Simulation summary

We ran M06-SX on CsCl-type SrTe [Pm-3m] (at 1 GPa) and found that its calculated band gap is 1.0 eV. In the lab, SrTe (Fm-3m) at ambient pressure shows a smallest direct gap of 3.6 eV (optical spectroscopy).

We ran r2SCAN+D3(BJ)-ATM on Sc3Ga2Al2N7 [R3m] (-1.2% uniaxial strain along [11-20]) (remark: doubtful) and found that its mean electron mass is 0.44 electron masses.

We ran HSE06+D3 on C10H14O4Pt [P-1] and found that its calculated smallest direct gap is 3.744 eV.

We ran GGA-PBEsol on MgTiP2O8 [C2/m] and found that its calculated band gap is 2.0 eV.

We ran PBEsol+D3 on matlockite-type BaFCl (on the lattice of BaFBr) (remark: without LO-TO splitting) and found that its top optical phonon is 266 cm⁻¹.

We ran r²SCAN on Ti$_{2}$CaSrO$_{6}$ [P4/mmm] and found that its calculated band gap is 2.3 eV.

When ScCr5 [C2/m] is calculated with r²SCAN, the density is 6.649 g/cm³, the mean distance to the nearest neighbour is 2.451 Å, the lattice constant a is 9.432 Å, the lattice constant b is 2.902 Å, the lattice constant c is 5.881 Å and the β of the conventional cell is 108.9 °.

When Hg$_{3}$AuCa [I4mm] is calculated with r²SCAN, the lowest optical phonon at the zone centre (negative if imaginary) is 22.99 cm⁻¹.

We ran GGA-PBEsol on MnSTe [F$\bar{4}$3m] and found that its longitudinal speed of sound in a polycrystal is 4.380 km/s, its transverse speed of sound in a polycrystal is 2.449 km/s and its elastic Debye temperature is 307.4 K.

We ran OFR2 on FeSr$_{2}$O$_{4}$ [I4/mmm] (spins up-up-down-down) and found that its density of states within about 0.4 eV of the Fermi level is 0.204 states/eV per atom and its largest spin moment on one atom is 2.901 μB. Experiment gives FeSr2O4 (I4/mmm) an ordered moment of 2.65 μB (for Fe, 1.8 K, neutron powder diffraction).

We ran GGA-PBEsol on Hf$_{6}$CO$_{2}$ [P$\bar{3}$1m] and found that its volume is 15 Å³ per atom.

We ran r²SCAN on AuBaP [P$\bar{6}$m2] and found that its volume is 26 Å³ per atom.